Calculated properties

Task: estimate the r²SCAN+rVV10 result for TaMn3S8 (space group R-3m).
Answer: energy of formation -0.96 eV/atom

Task: estimate the LAK result for HfSi (space group Cmcm) (remark: doubtful: it includes the strain energy of another functional's geometry).
Answer: energy of formation -0.76 eV/atom
Measurements on HfSi (Pnma) find a formation enthalpy of -142.26 kJ/mol.

Task: estimate the r²SCAN result for Cd3MgSe4 (space group I-42m).
Answer: energy of formation -0.94 eV/atom

Task: estimate the r²SCAN-L result for Ag2InScSe3S (space group P1) (remark: doubtful: it includes the strain energy of another functional's geometry).
Answer: energy of formation -0.81 eV/atom

Q: What does HSE give for Sc3Pb (space group P6_3/mmc)?
A: The energy of formation is -0.33 eV/atom.

Q: What does LAK give for AgInTe2 (space group P-4m2)?
A: The energy of formation is -0.43 eV/atom.
As measured, AgInTe2 (I-42d) has a formation enthalpy of -115 kJ/mol (at 298 K, by electromotive force measurements).

Q: What does MACE-MPA-0 (machine-learned potential) give for Cd2La2CuAgP4 (space group Cm)?
A: The energy of formation is -0.72 eV/atom.

Task: estimate the MACE-MPA-0 (machine-learned potential) result for Zn3Si (space group P63/mmc).
Answer: energy of formation 0.19 eV/atom

Q: What does WC give for ScPO4 (space group Cmmm)?
A: The energy of formation is -2.51 eV/atom.

Q: What does r²SCAN+rVV10 give for Sn2TiTe6 (space group C2/m)?
A: The energy of formation is -0.35 eV/atom.

Q: What does mBEEF give for LiReO4 (space group I-4) (remark: doubtful)?
A: The energy of formation is -1.97 eV/atom.
In experiments on LiReO4 (phase not stated), the formation enthalpy is -253.4 kcal/mol (298 K).

Task: estimate the GGA-PBEsol result for Ti2VZn (space group P4/mmm).
Answer: energy of formation -0.09 eV/atom